Computed values

With PBEsol+D3, we obtain for a sheet of InS an electron affinity of 4.4 eV. Calculations on sodium manganese vanadium oxide (Na₂Mn₃VO₈) (space group No. 166) with TPSS yield a density of states within about 0.4 eV of the Fermi level of 0.471 states/eV per atom, a spin polarisation near the Fermi level of 2.69 % and a largest spin moment on one atom of 2.681 μB. Calculations on HgGeO₃ (space group No. 155) (at 12 GPa) with DFT (PBEsol) yield a lattice constant a of 5.415 Å, a lattice constant c of 13.03 Å, a density of 9.676 g/cm³, a mean distance to the nearest neighbour of 1.954 Å, a shortest distance from Hg to its first shell of neighbours of 2.151 Å and a longest distance from Hg to its first shell of neighbours of 2.151 Å. With DFT (PBE), we obtain for the Mn-Fe-Pd-Ni compound MnFe₂Pd₂Ni₇ (space group No. 25) (+0.8% uniaxial strain along [010]) a volume of 12 Å³/atom. Calculations on HfZrNbN3 (space group I4mm) (+0.8% biaxial strain in the (001) plane) with DFT (PBEsol) yield a lattice constant a of 3.189 Å, a lattice constant c of 13.42 Å, a density of 9.843 g/cm³, a mean distance to the nearest neighbour of 2.203 Å, a shortest distance from N to its first shell of neighbours of 2.143 Å and a longest distance from N to its first shell of neighbours of 2.329 Å. Calculations on CuFe2S4 (space group Fd-3m) (at 1.5 GPa) with DFT (PBEsol) yield a volume of 15 Å³/atom. With DFT (PBE), we obtain for ordered HfS₁.₅Se₀.₅ (space group No. 44) (remark: doubtful: the gap is so narrow that the bands may be inverted) a mean electron effective mass of 0.23 m_e. Calculations on barium zirconium titanium oxide (Ba₃ZrTi₂O₉) (space group No. 123) (+4.5% shear strain between [100] and [001]) with rigid-ion Morse (force field) yield an energy relative to the unstrained cell of 9.423 meV/atom and a shear stress of 4.968 GPa. With DFT (LDA), we obtain for SnSSe (space group No. 9) (-0.8% uniaxial strain along [010]) a calculated band gap of 1.3 eV. When SnSSe (alloy, P-3m1) is measured, the band gap is 1.59 eV (nanostructure, diffuse reflectance). Calculations on β-NaFeO2-type zinc germanium nitride (+1.5% biaxial strain in the (001) plane) with HSE06@PBE yield a calculated smallest direct gap of 3.133 eV. As measured, unstrained ZnGeN2 (Pna21) has a band gap of 3.4 eV (direct). Calculations on Pb₆S₃Se₂Te (space group No. 10) (-3% uniaxial strain along [100], other dimensions held) with DFT (PBEsol) yield a calculated band gap of 0.0 eV. Calculations on Ti4CoNiCu2 (space group P4mm) (+3.6% biaxial strain in the (110) plane) with DFT (PBE) yield a lattice constant a of 3.096 Å, a lattice constant c of 12.21 Å, a density of 6.201 g/cm³, a mean distance to the nearest neighbour of 2.531 Å, a shortest distance from Ni to its first shell of neighbours of 2.500 Å and a longest distance from Ni to its first shell of neighbours of 3.143 Å. Calculations on magnesium rhenium nitride (Mg₄ReN₄) (space group No. 215) (-3% biaxial strain in the (001) plane) with DFT (PBEsol) yield a volume of 12 Å³/atom. Calculations on hafnium platinum silicide (HfPtSi) (space group No. 216) with GW (G0W0 from PBE) yield a calculated smallest direct gap of 2.711 eV. With DFT (r2SCAN), we obtain for praseodymium cadmium carbide (Pr₃CdC) (space group No. 221) a volume of 27 Å³/atom. With DFT (PBE), we obtain for β1-NiZn a volume of 12 Å³/atom. When it is measured, the volume is 12.19 Å³/atom (diffraction). With DFT (r2SCAN), we obtain for indium gallium antimonide (In₂GaSb₃) (space group No. 44) a formation energy of -0.2 eV/atom. Calculations on ordered Li₉Sn₂.₅Si₁.₅ (space group No. 156) with DFT (PBE) yield a formation energy of -0.3 eV/atom. With DFT (r2SCAN), we obtain for FeSi-type ruthenium monosilicide (space group No. 198) a calculated smallest direct gap of 0.378 eV. Experimentally, RuSi (P213) has a band gap of 0.31 eV (activated resistivity). With DFT (r2SCAN), we obtain for titanium tantalum carbide (TiTaC₂) (space group No. 59) (+4.5% shear strain between [001] and [100]) a mean distance to the nearest neighbour of 2.130 Å, a shortest distance from Ta to its first shell of neighbours of 2.148 Å and a longest distance from Ta to its first shell of neighbours of 2.266 Å. With DFT (LDA), we obtain for magnesium lead zinc sulfide (MgPb₂Zn₃S₆) (space group No. 123) (remark: doubtful) a density of states within about 0.4 eV of the Fermi level of 0.190 states/eV per atom. With DFT (PBEsol), we obtain for an atomically thin sheet of copper tin oxide (CuSnO₂) (-1% uniaxial strain along a shortest lattice vector) (remark: doubtful) a density of states within about 0.2 eV of the Fermi level of 0.221 states/eV per atom and a uniaxial stress, positive in tension of -0.653 N/m. With DFT (PBEsol), we obtain for LiCo3O6 (space group C2/m) (-1% biaxial strain in the (001) plane) a volume of 10 Å³/atom. With DFT (PBEsol), we obtain for GaBi (space group P63/mmc) a density of states within about 0.2 eV of the Fermi level of 0.557 states/eV per atom.